Simulation summary

Within r²SCAN, orthorhombic NbCo4B2 [Cmmm] (FM spin arrangement) is found to have a magnetic moment of 0.76 μB/atom.
Within PBEsol, FePt2Mn6 [C2/m] (remark: not the ground state; doubtful) is found to have a magnetic moment of 0.50 μB/atom.
Within HSE06, hexagonal MnAl6Sn2 [P-62m] is found to have a magnetic moment of 0.19 μB/atom.
In the lab, Ni3Co (alloy, Fm-3m) shows a saturation moment per atom of 0.9625 μB (magnetic induction). Within optPBE-vdW, hexagonal Ni3Co [P63/mmc] is found to have a magnetic moment of 0.89 μB/atom.
Within PBEsol, orthorhombic MnFe6Al5 [Cmmm] ((001) plane strained biaxially by -2%) is found to have a magnetic moment of 0.36 μB/atom.
Within r2SCAN+SOC, tetragonal GdCr2Ge2 [I4/mmm] is found to have a magnetic moment of 1.41 μB/atom.
Experimentally, unstrained MnSi0.5Ge0.5 (alloy, B20 cubic chiral, P213) has a saturation moment per atom of 0.5 μB (high-field magnetization). Within HSE06, monoclinic ordered MnSi0.5Ge0.5 [P21] ((001) plane strained biaxially by -1.6%) is found to have a magnetic moment of 1.15 μB/atom.
trigonal In2CoAu3Sn3 [P3m1] was studied in PBEsol (remark: not the ground state), where its magnetic moment equals 0.18 μB/atom.
Within PBEsol+SOC, hexagonal PrNi5 [P6/mmm] ((0001) plane strained biaxially by +0.8%) (remark: doubtful) is found to have a magnetic moment of 0.04 μB/atom.
tetragonal Mg5CrNi2O8 [P4/mmm] was studied in OFR2, where its magnetic moment equals 0.44 μB/atom.
Within PBEsol, hexagonal Mn3Si [P63/mmc] (120° spin structure) is found to have a magnetic moment of 0.00 μB/atom.
Within HSE06, monoclinic RhMn3Ag2 [Pm] is found to have a magnetic moment of 0.74 μB/atom.
cubic NiF3 [Pm-3m] (lattice parameters set to TiF3 values) was studied in LDA+U, where its magnetic moment equals 0.25 μB/atom.
Within HSE06, Cu2CrGeSe4 [I-42m] is found to have a magnetic moment of 0.50 μB/atom.
When Mn2CoAl (F-43m) is measured, the net moment is 0.482 μB/atom (on a polycrystal). Within LDA, inverse Heusler Mn2CoAl (under +1.8% shear between [110] and [001]) (remark: doubtful) is found to have a magnetic moment of 0.50 μB/atom.
rhombohedral ZnMn2TiO6 [R3] ((0001) plane strained biaxially by -0.75%) was studied in PBEsol, where its magnetic moment equals 0.20 μB/atom.